Computed values

1. orthorhombic perovskite terbium orthoferrite: RPBE unit-cell edge length a 5.710 angstrom, b-axis length 7.756 angstrom, cell length c 5.360 angstrom [lab value: a = 5.602, b = 7.635, c = 5.326 Å (diffraction, on the paper's own axes)]
2. monoclinic thallous telluride [C2/c]: optB88-vdW ΔHf -0.30 eV per atom [lab value: formation enthalpy -19.2 kcal/mol (298 K)]
3. orthorhombic Ba2BiFeS5 [Pnma]: PBE+D3 unit-cell edge length a 11.993 angstrom, b-axis length 8.883 angstrom, cell length c 8.625 angstrom [lab value: a = 12.121, b = 8.913, c = 8.837 Å (293 K, diffraction, on the paper's own axes)]
4. tetragonal neodymium ditelluride [P4/nmm]: r²SCAN ΔHf -1.47 eV per atom